Calculated properties

With HSE06, we obtain for tetragonal Cu8V (space group #139) (remark: not the ground state) a net magnetic moment of 0.34 μB per atom.
With r2SCAN, we obtain for AgS (space group C2/c) an elastic Debye temperature of 195.4 K.
With PBEsol, we obtain for AgBiTe2 (space group R-3m) (started as P-3m1) a volume of 28.0 Å³ per atom. Measurements on AgBiTe2 (P-3m1) find a volume of 29.89 Å³/atom (diffraction).
Calculations on Mn3Fe2Co2 (space group R3m) (+0.5% biaxial strain in the (0001) plane) with PBEsol yield a volume of 10.1 Å³ per atom.
With PBEsol+DMFT, we obtain for tetragonal Zn5RuSc (space group #123) a largest lasting moment of a d shell in the paramagnet of 0.095 μB, a largest instantaneous moment of a d shell of 1.302 μB and a mass enhancement of the quasiparticles of 1.060.
With r2SCANh, we obtain for cubic SnFeNbLi (space group #216) a calculated smallest direct gap of 1.933 eV.
With PBEsol, we obtain for wadsleyite (magnesium orthosilicate) a volume of 9.7 Å³ per atom. In experiments on it, the volume is 9.62 Å³/atom (diffraction).
Calculations on orthorhombic Bi2Se3 (space group Pnma) (+1.5% uniaxial strain along [010]) with PBEsol yield a mean electron effective mass of 0.20 electron masses. In experiments on unstrained Bi2Se3 (trigonal, R-3m), the electron mass is 0.15 m_e (density-of-states).
Calculations on monoclinic BiAsSb2S3Te3 (space group #6) (at the lattice parameters of ScBiSb2S3Te3) with r2SCAN+D3(BJ) yield a reflectance at 589 nm of 54.58 %, a refractive index at 589 nm of 5.137, an extinction coefficient at 589 nm of 2.753, a refractive index at 193 nm of 1.040 and an extinction coefficient at 193 nm of 1.518.
With HSE06, we obtain for hexagonal HgTe (mercury telluride) (space group #194) (remark: doubtful: it relaxed to a cell whose proportions differ from the given one's by over 8%) a calculated band gap of 0.00 eV. Measurements on HgTe (phase not stated) find a band gap of 0.0 eV (zero-gap material).
Calculations on 2H-silicon ([11-20], [0001] shear strain component = +0.75%) with r2SCAN yield a hole mass (harmonic mean over directions) of 0.262 m_e, an energy relative to the unstrained cell of 0.190 meV/atom and a shear stress of 0.402 GPa. Measurements on unstrained Si (phase not stated) find a hole mass of 0.16 m_e (smallest effective mass).
With EAM (force field), we obtain for Fe2Pd3Pt2Ni (space group Pmm2) (remark: without LO-TO splitting) a highest zone-center phonon frequency of 259 cm⁻¹.